RhNi4 (space group I4/mmm), +2% biaxial strain in the (001) plane by rVV10 (remark: doubtful: the k-mesh, or the interpolation on it, may be too coarse) => MAE (positive for easy axis) 0.086 meV/atom, magnetocrystalline anisotropy energy per unit volume (positive values favor an easy axis) 1.148 MJ/m³
Co3Ni5 (space group P4/mmm) by PBEsol (remark: doubtful) => MAE (positive for easy axis) 0.040 meV/atom, magnetocrystalline anisotropy energy per unit volume (positive values favor an easy axis) 0.618 MJ/m³
tetragonal VAu5Ag2 (space group No. 139) by LDA (remark: doubtful) => MAE (positive for easy axis) 0.243 meV/atom, magnetocrystalline anisotropy energy per unit volume (positive values favor an easy axis) 2.424 MJ/m³
cubic CrAu3 (space group No. 221), under biaxial strain of -2% in the (001) plane by LDA (remark: doubtful) => MAE (positive for easy axis) 0.107 meV/atom, magnetocrystalline anisotropy energy per unit volume (positive values favor an easy axis) 1.077 MJ/m³, E(ε) − E(0) 4.307 meV/atom
L10 CoPt (space group P4/mmm), +3% biaxial strain in the (001) plane by PBEsol (remark: doubtful) => MAE (positive for easy axis) 0.186 meV/atom, magnetocrystalline anisotropy energy per unit volume (positive values favor an easy axis) 2.248 MJ/m³; vs experiment: unstrained CoPt (P4/mmm): magnetic anisotropy constant = 4.9 MJ/m³
Mn2CoGe (space group P4/mmm), +1.5% biaxial strain in the (001) plane by PBEsol (remark: doubtful) => MAE (positive for easy axis) 0.108 meV/atom, magnetocrystalline anisotropy energy per unit volume (positive values favor an easy axis) 1.471 MJ/m³
hexagonal Fe3AlGe2 (space group No. 191) by PBEsol (remark: doubtful) => MAE (positive for easy axis) 0.083 meV/atom
tetragonal NiAg3 (space group No. 129), in the NiPt3 lattice by PBEsol (remark: doubtful: the differences between the cells may be largely numerical noise or rounding) => MAE (positive for easy axis) -0.010 meV/atom, magnetocrystalline anisotropy energy per unit volume (positive values favor an easy axis) -0.119 MJ/m³
tetragonal Cr5Ir (space group No. 123) by PBEsol (remark: doubtful) => MAE (positive for easy axis) -0.095 meV/atom, magnetocrystalline anisotropy energy per unit volume (positive values favor an easy axis) -1.305 MJ/m³
tetragonal Co4Pt5Zn (space group No. 123) by PBEsol (remark: doubtful) => MAE (positive for easy axis) -0.007 meV/atom, magnetocrystalline anisotropy energy per unit volume (positive values favor an easy axis) -0.088 MJ/m³
tetragonal FePtNiCu (space group No. 119) by PBEsol (remark: doubtful) => MAE (positive for easy axis) 0.070 meV/atom
rhombohedral CoAg (space group No. 166), under biaxial strain of -0.8% in the (0001) plane by LDA (remark: doubtful: differences from other cells or methods may come from unequal k-meshes, smearings or other settings) => MAE (positive for easy axis) -0.097 meV/atom, magnetocrystalline anisotropy energy per unit volume (positive values favor an easy axis) -1.189 MJ/m³
orthorhombic VMnCoPt (space group No. 47) by LDA => MAE (positive for easy axis) -0.160 meV/atom, magnetocrystalline anisotropy energy per unit volume (positive values favor an easy axis) -2.190 MJ/m³, orbital part of the moment on the most strongly magnetic element 0.024 μB, νH 0.242, polycrystalline P-wave velocity 6.267 km s⁻¹, vt (polycrystal) 3.654 km s⁻¹
Co2AuCuN (space group P4/mmm) by PBEsol (remark: not the ground state; doubtful) => MAE (positive for easy axis) 0.037 meV/atom, magnetocrystalline anisotropy energy per unit volume (positive values favor an easy axis) 0.546 MJ/m³
hexagonal Ni3Pt (space group No. 194), in the Ni3Fe lattice by PBEsol (remark: doubtful) => MAE (positive for easy axis) 0.022 meV/atom, magnetocrystalline anisotropy energy per unit volume (positive values favor an easy axis) 0.335 MJ/m³
tetragonal CrPt6As (space group No. 123) by PBEsol (remark: doubtful) => MAE (positive for easy axis) 0.599 meV/atom, magnetocrystalline anisotropy energy per unit volume (positive values favor an easy axis) 6.423 MJ/m³
tetragonal Co2Pd2Cu (space group No. 107) by LDA (remark: doubtful) => MAE (positive for easy axis) -0.079 meV/atom, magnetocrystalline anisotropy energy per unit volume (positive values favor an easy axis) -1.059 MJ/m³
Mn2Ir4TlAl (space group P4/mmm) by rVV10 (remark: not the ground state; doubtful) => MAE (positive for easy axis) 0.251 meV/atom, magnetocrystalline anisotropy energy per unit volume (positive values favor an easy axis) 2.635 MJ/m³
FePt6Zn (space group P4/mmm) by WC (remark: doubtful) => MAE (positive for easy axis) 0.028 meV/atom, magnetocrystalline anisotropy energy per unit volume (positive values favor an easy axis) 0.308 MJ/m³
tetragonal Ta4TiCrFe2 (space group No. 123) by PBEsol (remark: doubtful) => MAE (positive for easy axis) -0.041 meV/atom, magnetocrystalline anisotropy energy per unit volume (positive values favor an easy axis) -0.453 MJ/m³
tetragonal FeIr4In3 (space group No. 123), under biaxial strain of -1.2% in the (001) plane by PBEsol (remark: doubtful) => MAE (positive for easy axis) 0.465 meV/atom, magnetocrystalline anisotropy energy per unit volume (positive values favor an easy axis) 4.773 MJ/m³
FeCu (space group P4/mmm) by PBEsol (remark: doubtful) => MAE (positive for easy axis) 0.195 meV/atom, magnetocrystalline anisotropy energy per unit volume (positive values favor an easy axis) 2.766 MJ/m³
1T-vanadium(IV) telluride (space group No. 164), +3% (0001) biaxial strain, out-of-plane dimension fixed by LDA (remark: doubtful) => MAE (positive for easy axis) -0.088 meV/atom, magnetocrystalline anisotropy energy per unit volume (positive values favor an easy axis) -0.588 MJ/m³, orbital part of the moment on the most strongly magnetic element 0.002 μB, E(ε) − E(0) 17.06 meV/atom, average in-plane stress (σxx + σyy)/2 (tensile > 0) 3.977 GPa
tetragonal NiPt3 (space group No. 123) by PBEsol (remark: not the ground state; doubtful) => MAE (positive for easy axis) 0.077 meV/atom, magnetocrystalline anisotropy energy per unit volume (positive values favor an easy axis) 0.885 MJ/m³
tetragonal MnRh3Al2 (space group No. 123) by PBEsol (remark: not the ground state; doubtful) => MAE (positive for easy axis) 0.020 meV/atom, magnetocrystalline anisotropy energy per unit volume (positive values favor an easy axis) 0.240 MJ/m³
trigonal Tl2LiMnH6 (space group No. 164), in the Cs2LiMnH6 lattice by PBEsol (remark: doubtful) => MAE (positive for easy axis) -0.201 meV/atom, magnetocrystalline anisotropy energy per unit volume (positive values favor an easy axis) -2.049 MJ/m³
trigonal Nb2Co4Al3 (space group No. 164) by LDA (remark: doubtful) => MAE (positive for easy axis) 0.002 meV/atom, magnetocrystalline anisotropy energy per unit volume (positive values favor an easy axis) 0.026 MJ/m³, orbital part of the moment on the most strongly magnetic element 0.017 μB
tetragonal FeIr2Zn (space group No. 123), under biaxial strain of +2% in the (001) plane by PBEsol (remark: doubtful) => MAE (positive for easy axis) -0.474 meV/atom, magnetocrystalline anisotropy energy per unit volume (positive values favor an easy axis) -5.718 MJ/m³
Co4Pt5In (space group P4/mmm) by PBEsol (remark: doubtful) => MAE (positive for easy axis) -0.329 meV/atom, magnetocrystalline anisotropy energy per unit volume (positive values favor an easy axis) -3.836 MJ/m³
tetragonal TaCr4Al3 (space group No. 123) by PBEsol (remark: doubtful) => MAE (positive for easy axis) 0.338 meV/atom, magnetocrystalline anisotropy energy per unit volume (positive values favor an easy axis) 3.912 MJ/m³
tetragonal TiMnPt2 (space group No. 123) by WC (remark: doubtful) => MAE (positive for easy axis) 0.462 meV/atom, magnetocrystalline anisotropy energy per unit volume (positive values favor an easy axis) 5.171 MJ/m³
Mn2FePtNi2 (space group P4mm) by PBEsol (remark: doubtful) => MAE (positive for easy axis) 0.414 meV/atom, magnetocrystalline anisotropy energy per unit volume (positive values favor an easy axis) 5.373 MJ/m³